We ran PET-OMat-S (machine-learned potential) on rhombohedral ordered Mg0.25Hg0.25Zn0.5S (space group R3m) and found that its atomic volume is 23 A^3/atom.
When rhombohedral AlSc2Y2N5 (space group R-3m) is calculated with r2SCAN meta-GGA, the atomic volume is 12 A^3/atom.
Experimentally, SrSiO3 (C2/c) has a volume of 14.92 Å³/atom (293 K, diffraction). When cubic perovskite strontium metasilicate is calculated with HSE06 hybrid DFT, the atomic volume is 10 A^3/atom.
We ran optB88-vdW on HfTiSe4 (space group P2/m) (-1% biaxial strain in the (100) plane) and found that its atomic volume is 24 A^3/atom.
When tetragonal In2CuSc3 (space group P4/mmm) is calculated with PET-OMat-S (machine-learned potential), the atomic volume is 21 A^3/atom.
When GaO (space group Immm) is calculated with DFT-LDA, the atomic volume is 13 A^3/atom.
We ran DFT-LDA on trigonal TiZrHfSe6 (space group P312) and found that its atomic volume is 22 A^3/atom.
We ran HSE06 hybrid DFT on tetragonal HgNiYGe2 (space group I-4m2) (+2.25% (001) biaxial strain) and found that its atomic volume is 19 A^3/atom.
We ran HSE06 hybrid DFT on tetragonal ordered CsNaSe0.5Te0.5 (space group P4mm) and found that its atomic volume is 37 A^3/atom.
When trigonal TlGeSbI6 (space group P312) is calculated with vdW-DF2, the atomic volume is 46 A^3/atom.
We ran r2SCAN meta-GGA on trigonal ZrTl2F6 (space group P-3m1) (external pressure of 2.5 GPa) and found that its atomic volume is 16 A^3/atom.
We ran optPBE-vdW on trigonal Pt2Sn3S8Se2 (space group P3m1) (-1.5% uniaxial strain parallel to [11-20]) and found that its atomic volume is 23 A^3/atom.
When WRuRhPt (space group Pmmm) is calculated with r2SCAN-L, the atomic volume is 15 A^3/atom.
We ran SevenNet-0 (machine-learned potential) on hexagonal CoTi3Zr3Se2 (space group P-62m) and found that its atomic volume is 18 A^3/atom.
Measurements on RhAs (Pnma) find a volume of 15.09 Å³/atom (diffraction). We ran r2SCAN+rVV10 on cherepanovite (rhodium monoarsenide) and found that its atomic volume is 15 A^3/atom.
We ran HSE06 hybrid DFT on rhombohedral Ga3RuMg2 (space group R-3m) (-1% (0001) biaxial strain) and found that its atomic volume is 16 A^3/atom.
In experiments on VRbCl3 (P63/mmc), the volume is 25.77 Å³/atom (diffraction). When hexagonal VRbCl3 (space group P6_3/mmc) is calculated with HSE06 hybrid DFT (remark: not the ground state), the atomic volume is 27 A^3/atom.
We ran DFT (PBEsol) on trigonal Nb4TaCN4 (space group P3m1) and found that its atomic volume is 11 A^3/atom.
When tetragonal InPt2Sc3 (space group P4/mmm) is calculated with DFT (PBEsol), the atomic volume is 19 A^3/atom.
We ran r2SCAN meta-GGA on Na2LaO6I (space group R-3) and found that its atomic volume is 14 A^3/atom.
When InAlN2 (space group Pmc21) (-2.4% biaxial strain in the (010) plane) is calculated with SevenNet-0 (machine-learned potential), the atomic volume is 13 A^3/atom.
When orthorhombic ordered Ba0.5Ca0.5 (space group Cmmm) is calculated with DFT (PBEsol), the atomic volume is 48 A^3/atom.
We ran DFT (PBEsol) on tetragonal In3CuSr (space group I4mm) and found that its atomic volume is 24 A^3/atom.
We ran CHGNet 0.3.0 (machine-learned potential) on orthorhombic ordered In0.8Al0.2P0.2As0.8 (space group Imm2) (external pressure of 4.5 GPa) and found that its atomic volume is 26 A^3/atom.